First-principles data

When RuPtAl$_{2}$ (Cmcm, No. 63) is calculated with DFT-PBEsol, the theoretical E$_{g}$ is 0.0 eV.

When HfCr$_{4}$Al$_{3}$ (P4/mmm, No. 123) (at the lattice parameters of TaCr$_{4}$Al$_{3}$) is calculated with DFT-PBEsol (remark: doubtful), the MCA energy (positive for easy-axis anisotropy) is 0.144 meV atom⁻¹ and the magnetocrystalline anisotropy energy per unit volume (positive values favor an easy axis) is 1.669 MJ/m³.

When CHN$_{5}$O$_{3}$ (Cc, No. 9) is calculated with rVV10, the unit-cell parameter a is 7.967 Å, the cell parameter along the c axis is 6.200 Å, the density ρ is 1.991 g cm⁻³, the average nearest-neighbor distance is 1.241 Å and the β (conventional cell) is 99.31 °. As measured, it has a = 7.995, b = 9.14, c = 6.227 Å (single crystal, 173 K, single-crystal X-ray diffraction, on the paper's own axes).

We ran DFT-PBEsol on Li$_{4}$Co$_{7}$O$_{16}$ (P2$_{1}$, No. 4) and found that its theoretical E$_{g}$ is 0.0 eV.

When Cs2CrClBr5 (I4mm) (+2.4% biaxial strain in the (001) plane, other dimensions held) is calculated with DFT-HSE06, the maximum site-projected spin moment is 3.036 Bohr magnetons.

When Ti3S2Se4 (P3m1) is calculated with r2SCAN+D3(BJ), the formation energy per atom is -1.4 eV/atom.

When CaCrRh2 (P4/mmm) is calculated with PET-OMat-S (machine-learned potential), the atomic volume is 16 Å³ per atom.

We ran DFT-r2SCAN on W3Mo3Pt2 (P-4m2) (+1.2% biaxial strain in the (001) plane) and found that its DOS within ~0.2 eV of E$_{F}$ is 0.770 states/eV per atom, its energy relative to the unstrained structure is 4.010 meV atom⁻¹ and its direction-averaged in-plane stress σ$_{ip}$ (positive for tension) is 3.576 GPa.

We ran DFT-r2SCAN on hafnium(III) nitride (HfN) (P$\bar{6}$2m, No. 189) ((0001)-plane biaxial strain: +1.5%) and found that its perpendicular strain ε$_{⊥}$ along the (0001) normal is -0.686 %.

We ran DFT-r2SCAN on Co$_{2}$Ni$_{2}$GeSi (P4mm, No. 99) (at the lattice parameters of Pt$_{2}$Ni$_{2}$GeSi) and found that its DOS within ~0.2 eV of E$_{F}$ is 0.281 states/eV per atom, its spin polarization around the Fermi energy is -15.30 %, its modulus of rigidity (Hill average) is 45.60 GPa, its Hill-averaged Young's modulus is 118.6 GPa, its elastic stiffness c11 is 125.7 GPa and its elastic stiffness c12 is 74.65 GPa.

When Hf$_{5}$S$_{4}$ (I4/m, No. 87) is calculated with PBEsol+SOC (remark: doubtful: it includes the strain energy of another functional's geometry), the formation energy per atom is -1.2 eV/atom.

We ran DFT-r2SCAN on SrO2 (I4/mmm) (-2% uniaxial strain along [100]) and found that its atomic volume is 14 Å³ per atom. As measured, unstrained SrO2 (I4/mmm) has a volume of 13.76 Å³/atom (diffraction).

We ran DFT-r2SCAN on Ba$_{2}$Mo$_{2}$NO$_{5}$ (P4/mmm, No. 123) and found that its DOS within ~0.2 eV of E$_{F}$ is 0.255 states/eV per atom.

We ran DFT-PBEsol on Ag$_{9}$Li (Pmmm, No. 47) and found that its unit-cell parameter a is 2.898 Å, its cell length b is 3.935 Å, its cell parameter along the c axis is 14.44 Å, its density ρ is 9.861 g cm⁻³ and its average nearest-neighbor distance is 2.831 Å.

When strontium pyroniobate (Sr$_{2}$Nb$_{2}$O$_{7}$) (Cmc2$_{1}$, No. 36) (under uniaxial strain of -3% in the [100] direction) is calculated with DFT-PBEsol, the hole conductivity effective mass (directional harmonic mean) is 1.994 mₑ, the energy relative to the unstrained structure is 8.851 meV atom⁻¹ and the uniaxial tensile stress (negative in compression) is -6.361 GPa.

When Pt$_{3}$HgIn$_{2}$ (P4/mmm, No. 123) ((001)-plane biaxial strain: +4.5%, cell clamped out of plane) is calculated with PET-OMAD-S (machine-learned potential), the energy relative to the unstrained structure is 57.52 meV atom⁻¹ and the direction-averaged in-plane stress σ$_{ip}$ (positive for tension) is 10.52 GPa.